DFT results

Calculations on tetragonal Sr4Al6CrO16 (I-4m2) with r2SCAN meta-GGA (remark: has imaginary modes; without LO-TO splitting) yield a highest optical phonon frequency at Γ of 989 cm-1. Calculations on EuFe2As2 (I4/mmm) with r2SCAN meta-GGA (remark: without LO-TO splitting) yield a highest optical phonon frequency at Γ of 275 cm-1. Experiment gives it a highest zone-centre phonon of 263.4 cm⁻¹ (infrared reflectivity). Calculations on orthoferrite YFeO3 with r2SCAN+U (remark: without LO-TO splitting) yield a highest optical phonon frequency at Γ of 649 cm-1. Calculations on Ag2CuZnF6 (P21/c) with r2SCAN meta-GGA (remark: without LO-TO splitting) yield a highest optical phonon frequency at Γ of 513 cm-1. With r2SCAN meta-GGA, we obtain for orthorhombic CaTa2N4 (Cmcm) (remark: has imaginary modes; without LO-TO splitting) a highest optical phonon frequency at Γ of 882 cm-1. Calculations on orthorhombic Y3BO6 (Cmc2_1) with r2SCAN meta-GGA (remark: without LO-TO splitting) yield a highest optical phonon frequency at Γ of 860 cm-1. With r2SCAN+U, we obtain for monoclinic La3Fe2O10 (C2/m) (remark: without LO-TO splitting) a highest optical phonon frequency at Γ of 653 cm-1. With r2SCAN+U, we obtain for orthorhombic K2NaFeO3 (Cmme) (remark: without LO-TO splitting) a highest optical phonon frequency at Γ of 727 cm-1. With r2SCAN meta-GGA, we obtain for Cu3VTe3Se (R3m) (remark: without LO-TO splitting) a highest optical phonon frequency at Γ of 329 cm-1. Calculations on cubic Ba2LaBiO6 (Pn-3) with r2SCAN meta-GGA (remark: has imaginary modes; without LO-TO splitting) yield a highest optical phonon frequency at Γ of 660 cm-1. Calculations on monoclinic RbAgHfTe3 (P2_1/m) with r2SCAN+rVV10 (remark: without LO-TO splitting) yield a highest optical phonon frequency at Γ of 174 cm-1. Calculations on cubic RhSb3 (Im-3) with r2SCAN meta-GGA (remark: without LO-TO splitting) yield a highest optical phonon frequency at Γ of 227 cm-1. With r2SCAN meta-GGA, we obtain for Ba2In2O5 (Pmm2) (remark: without LO-TO splitting) a highest optical phonon frequency at Γ of 677 cm-1. Calculations on alpha-IrSn4 with r2SCAN meta-GGA (remark: without LO-TO splitting) yield a highest optical phonon frequency at Γ of 182 cm-1. Calculations on orthorhombic Ba2SiO4 (Pnma) with r2SCAN meta-GGA (remark: without LO-TO splitting) yield a highest optical phonon frequency at Γ of 933 cm-1. In experiments on it, the highest zone-centre phonon is 910 cm⁻¹ (powder, Raman). With r2SCAN+U, we obtain for monoclinic MnSe2O5 (C2/c) (remark: without LO-TO splitting) a highest optical phonon frequency at Γ of 860 cm-1. Calculations on orthorhombic SrLaAuTeSe2 (Cmcm) with r2SCAN+rVV10 (remark: without LO-TO splitting) yield a highest optical phonon frequency at Γ of 173 cm-1. Calculations on monoclinic Ca5Si2N6 (C2/c) with r2SCAN meta-GGA (remark: without LO-TO splitting) yield a highest optical phonon frequency at Γ of 888 cm-1. With r2SCAN meta-GGA, we obtain for orthorhombic Sr3O2(PO4) (Cmc2_1) (remark: without LO-TO splitting) a highest optical phonon frequency at Γ of 1022 cm-1. Calculations on monoclinic Ca3Cu3(PO4)4 (P2_1/c) with r2SCAN meta-GGA (remark: without LO-TO splitting) yield a highest optical phonon frequency at Γ of 1162 cm-1. With r2SCAN+U, we obtain for monoclinic BiFeO3 (C2/c) (remark: without LO-TO splitting) a highest optical phonon frequency at Γ of 646 cm-1. Experiment gives BiFeO3 (R3c) a highest zone-centre phonon of 598.84 cm⁻¹ (E mode, highest Raman-active mode). Calculations on monoclinic Ge(TeO3)2 (P2_1/c) with r2SCAN meta-GGA (remark: without LO-TO splitting) yield a highest optical phonon frequency at Γ of 795 cm-1. With r2SCAN meta-GGA, we obtain for monoclinic ScSbO4 (P2_1/c) (remark: without LO-TO splitting) a highest optical phonon frequency at Γ of 776 cm-1. Calculations on rhombohedral Tm(HCO2)3 (R3m) with r2SCAN meta-GGA (remark: without LO-TO splitting) yield a highest optical phonon frequency at Γ of 3080 cm-1. With r2SCAN+rVV10, we obtain for Ag2S (P21212) (remark: without LO-TO splitting) a highest optical phonon frequency at Γ of 287 cm-1. Calculations on L12 NbRu3 with r2SCAN meta-GGA (remark: without LO-TO splitting) yield a highest optical phonon frequency at Γ of 201 cm-1. Calculations on hexagonal LiB (P6_3/mmc) with r2SCAN meta-GGA (remark: has imaginary modes; without LO-TO splitting) yield a highest optical phonon frequency at Γ of 1403 cm-1. With r2SCAN+U, we obtain for rhombohedral CaNi4O8 (R-3m) (remark: without LO-TO splitting) a highest optical phonon frequency at Γ of 655 cm-1. With r2SCAN+U, we obtain for CsMnF4·2H2O (C2/c) (remark: without LO-TO splitting) a highest optical phonon frequency at Γ of 3463 cm-1. With r2SCAN meta-GGA, we obtain for orthorhombic Bi2TiO5 (Pnma) (remark: has imaginary modes; without LO-TO splitting) a highest optical phonon frequency at Γ of 815 cm-1. Calculations on hexagonal Sr3InN3 (P6_3/m) with r2SCAN meta-GGA (remark: without LO-TO splitting) yield a highest optical phonon frequency at Γ of 544 cm-1. Calculations on monoclinic SrMgSn2Se4 (P2/m) with r2SCAN+rVV10 (remark: has imaginary modes; without LO-TO splitting) yield a highest optical phonon frequency at Γ of 191 cm-1.